Q: What does GGA-PBEsol give for W$_{6}$Ta in Fmmm?
A: The atomic volume is 15.9 A^3/atom.

Q: What does GGA-PBEsol give for W$_{3}$TaSi$_{3}$Ge in Pmm2?
A: The atomic volume is 15.0 A^3/atom.

When NiSi (Pnma) is measured, the volume is 12.10 Å³/atom (diffraction).
Q: What does GGA-PBE give for nickel monosilicide in Pmmn?
A: The atomic volume is 11.7 A^3/atom.

Task: estimate the PBE+D3(BJ) result for PbMg2IBr5 in Pm.
Answer: atomic volume 30.4 A^3/atom

Q: What does PET-OMat-S (machine-learned potential) give for Al$_{2}$CuTi in Imm2?
A: The atomic volume is 15.1 A^3/atom.

Task: estimate the r²SCAN result for AlInSb$_{2}$ in P-4m2.
Answer: atomic volume 32.2 A^3/atom

Task: estimate the PET-OMAD-S+D3(BJ) (machine-learned potential) result for 4H-stannic sulfide.
Answer: atomic volume 21.1 A^3/atom

Task: estimate the MACE-MPA-0 (machine-learned potential) result for Pb$_{2}$SeTe in Pmc2$_{1}$.
Answer: atomic volume 33.7 A^3/atom

Task: estimate the rigid-ion Morse (force field) result for TiZrSr$_{2}$O$_{6}$ in I4/m.
Answer: atomic volume 13.1 A^3/atom

Experiment gives Ga2O3 (C2/m) a volume of 10.44 Å³/atom (273 K, diffraction).
Task: estimate the GGA-PBEsol result for alpha-gallium sesquioxide.
Answer: atomic volume 9.7 A^3/atom

Q: What does r2SCAN+rVV10 give for ZnMg$_{2}$O$_{3}$ in Immm?
A: The atomic volume is 9.4 A^3/atom.

Task: estimate the PET-OMat-S (machine-learned potential) result for Al$_{6}$PtNi$_{3}$Ru$_{2}$ in Cm.
Answer: atomic volume 13.0 A^3/atom

Task: estimate the LDA result for Mg2STe in Pmn21.
Answer: atomic volume 27.2 A^3/atom

In the lab, MgV2O6 (C2/m) shows a volume of 11.28 Å³/atom (diffraction).
Task: estimate the PET-OMAD-S (machine-learned potential) result for MgV2O6 in C2/m.
Answer: atomic volume 13.1 A^3/atom

Task: estimate the LDA result for Hg2TeS in P-4m2.
Answer: atomic volume 29.1 A^3/atom

In experiments on AgAuF4 (I4/mcm), the volume is 15.12 Å³/atom (diffraction).
Q: What does PET-MAD-S 1.6 (machine-learned potential) give for AgAuF4 in I4/mcm?
A: The atomic volume is 14.8 A^3/atom.

Task: estimate the PBE+D3(BJ) result for SbGaSe2Te in R3m.
Answer: atomic volume 25.0 A^3/atom

Task: estimate the r²SCAN result for Ba3CaTi4O12 in Im-3m.
Answer: atomic volume 12.4 A^3/atom

When MgTi2O5 (Cmcm) is measured, the volume is 11.37 Å³/atom (diffraction).
Q: What does rigid-ion Morse (force field) give for karrooite (magnesium dititanate)?
A: The atomic volume is 11.7 A^3/atom.

Q: What does PET-MAD-S 1.6 (machine-learned potential) give for Pt$_{4}$Pd$_{2}$Ge$_{3}$ in Amm2?
A: The atomic volume is 15.4 A^3/atom.

Task: estimate the PET-MAD-S 1.6 (machine-learned potential) result for TiMo in Cmmm.
Answer: atomic volume 16.0 A^3/atom

Q: What does PET-OMat-S (machine-learned potential) give for NiCoSi$_{2}$ in P2$_{1}$?
A: The atomic volume is 11.1 A^3/atom.

Task: estimate the GGA-PBEsol result for AuAg$_{3}$ in P-3m1.
Answer: atomic volume 16.9 A^3/atom

Task: estimate the GGA-PBEsol result for InAlSc$_{4}$N$_{6}$ in C2/m.
Answer: atomic volume 11.0 A^3/atom

Q: What does revTPSS give for In$_{3}$AlN$_{4}$ in P-43m?
A: The atomic volume is 14.3 A^3/atom.

Q: What does r²SCAN give for Ga$_{4}$P$_{2}$AsSb in R3m?
A: The atomic volume is 22.9 A^3/atom.

Measurements on ZnSe (F-43m) find a volume of 22.76 Å³/atom (diffraction).
Task: estimate the GGA-PBEsol result for ZnSe in Fm-3m.
Answer: atomic volume 18.4 A^3/atom

Q: What does GGA-PBE give for In$_{2}$NAs in P3m1?
A: The atomic volume is 22.3 A^3/atom.

Task: estimate the GGA-PBE result for Ga$_{4}$AsP$_{3}$ in P-43m.
Answer: atomic volume 21.9 A^3/atom

Task: estimate the Stillinger-Weber (force field) result for Hg$_{8}$CdZnS$_{10}$ in C222.
Answer: atomic volume 24.6 A^3/atom

Experiment gives SrCO3 (Pnma) a volume of 12.95 Å³/atom (diffraction).
Q: What does CHGNet 0.3.0 (machine-learned potential) give for strontianite (SrCO3) in Pnma?
A: The atomic volume is 13.5 A^3/atom.

Task: estimate the GGA-PBEsol result for Nb$_{2}$RuTiO$_{8}$ in C222.
Answer: atomic volume 11.5 A^3/atom